gallium aluminum nitride GaAlN2 (space group R-3m), at 9 GPa by DFT (r2SCAN) → lowest optical phonon at the zone centre (negative if imaginary) 145.0 cm⁻¹, mean lattice thermal conductivity at 300 K 20.18 W/(m K), lattice thermal conductivity across the c axis at 300 K 23.09 W/(m K), lattice thermal conductivity along the c axis at 300 K 14.35 W/(m K), mean lattice thermal conductivity at 300 K with a single isotope of each element 20.38 W/(m K)
barium copper sulfide Ba2Cu3S5 (space group Cmmm), +1% biaxial strain in the (001) plane by DFT (r2SCAN) → volume 24.3 Å³/atom
alpha-Si3N4 (space group P31c), +4.5% biaxial strain in the (11-20) plane, other dimensions held by HSEsol → calculated smallest direct gap 5.664 eV [experiment: unstrained Si3N4 (P31c): optical gap 5.6 eV (powder, diffuse reflectance edge)]
SeP2O6F2 (space group P-3) by r2SCAN+D3(BJ) → hole mass (harmonic mean over directions) 3.820 m_e
corundum iridium(III) oxide by DFT-PBEsol → bulk modulus 271 GPa
HfPdCu intermetallic (space group P4/nmm) by HSE12+SOC → volume 16.1 Å³/atom
calcium iridium zinc carbide Ca2IrZnC (space group P4/mmm) by DFT (r2SCAN) → density of states within about 0.2 eV of the Fermi level 0.424 states/eV per atom
Nb2In intermetallic (space group I4/mmm) by PBEsol+DMFT → largest lasting moment of a d shell in the paramagnet 0.136 μB, largest instantaneous moment of a d shell 1.754 μB, mass enhancement of the quasiparticles 1.131
Ta4Ti2ZrHfGe4 (space group Amm2), at 8 GPa by DFT-PBEsol → density of states within about 0.4 eV of the Fermi level 0.532 states/eV per atom
Rb2AuBi intermetallic (space group Cmcm) by PET-OMat-S (machine-learned potential) → lowest optical phonon at the zone centre (negative if imaginary) 24.90 cm⁻¹
rubidium mercury selenide Rb2HgSe (space group Fm-3m) by DFT (r2SCAN) → hole mass (harmonic mean over directions) 0.821 m_e
zirconium tungsten nitride Zr2WN3 (space group Immm) by DFT-PBEsol → density of states within about 0.2 eV of the Fermi level 0.395 states/eV per atom, shear modulus (Hill average) 98.74 GPa, Young's modulus (Hill average) 267.1 GPa, Poisson's ratio (Hill average) 0.352, longitudinal speed of sound in a polycrystal 6.523 km/s, transverse speed of sound in a polycrystal 3.113 km/s
Co2ZrBSi (space group I4mm) by DFT-PBEsol → resistivity at 300 K 16.9 μΩ cm
Sr2CdSb2 (space group Cmc21), +0.5% uniaxial strain along [001] by DFT-PBEsol → lowest optical phonon at the zone centre (negative if imaginary) 50.95 cm⁻¹
rock-salt zirconium monoxide (space group Fm-3m) by hybrid DFT (HSE06) → volume 11.7 Å³/atom [experiment: volume 12.33 Å³/atom (diffraction)]
cobalt gallium selenide CoGa2Se4 (space group I-42m), on the lattice of MnGa2Se4 by hybrid DFT (HSE06) → largest spin moment on one atom 2.611 μB
β-lutetium pyrosilicate, +3% biaxial strain in the (100) plane by DFT-PBEsol (remark: without LO-TO splitting) → highest zone-center phonon 1079 cm-1
scandium rhodium copper silicide ScRhCuSi2 (space group F222) by HSEsol+SOC → volume 14.6 Å³/atom
tantalum niobium molybdenum carbide TaNbMo2C3 (space group R3m) by hybrid DFT (HSE06) → calculated band gap 0.00 eV
barium tungsten sulfide BaWS4 (space group I4_1/a) by DFT-PBEsol → hole mass (harmonic mean over directions) 1.228 m_e
Pb3Ge2Sn (space group P3m1) by PET-OMat-S (machine-learned potential) (remark: without LO-TO splitting) → highest zone-center phonon 227 cm-1
Cu6InGa (space group P-6m2) by PET-MAD-S 1.6 (machine-learned potential) → elastic constant C44 52.53 GPa, Poisson's ratio (Hill average) 0.314, longitudinal speed of sound in a polycrystal 4.528 km/s, transverse speed of sound in a polycrystal 2.359 km/s, elastic Debye temperature 334.4 K
strontium calcium beryllium phosphide SrCaBeP2 (space group Cmc2_1) by EV93 → electron effective mass 0.42 m_e
In2SbS (space group P4/mmm) by DFT-PBEsol → formation energy -0.24 eV/atom
LaTlS2 (space group R-3m) by hybrid DFT (HSE06) (remark: doubtful: it includes the strain energy of another functional's geometry) → formation energy -1.67 eV/atom
indium gallium aluminum arsenide In2Ga2AlAs5 (space group I-4m2) by r2SCAN+rVV10 → volume 24.7 Å³/atom
half-Heusler RhTiSb by vdW-DF → electron effective mass 0.68 m_e
scandium aluminum nitride ScAlN2 (space group R-3m), -2.4% uniaxial strain along [11-20], other dimensions held by optB88-vdW → energy relative to the unstrained cell 8.937 meV/atom, uniaxial stress, positive in tension -11.99 GPa
calcium scandium oxide Ca3Sc4O9 (space group R-3) by hybrid DFT (HSE06) → volume 12.9 Å³/atom
AlGaIn2Sb2As2 (space group P1) by hybrid DFT (HSE06) → density 5.232 g/cm³, mean distance to the nearest neighbour 2.567 Å, lattice constant a 6.129 Å, lattice constant b 6.131 Å, lattice constant c 7.433 Å, mean distance from As to its 4 nearest neighbours 2.569 Å
TiNi2 intermetallic (space group Fd-3m), +0.8% uniaxial strain along [001] by DFT (LDA) → volume 11.7 Å³/atom
Zr2Ni4ZnAl intermetallic (space group P-3m1) by r2SCAN+rVV10 → density of states within about 0.2 eV of the Fermi level 0.673 states/eV per atom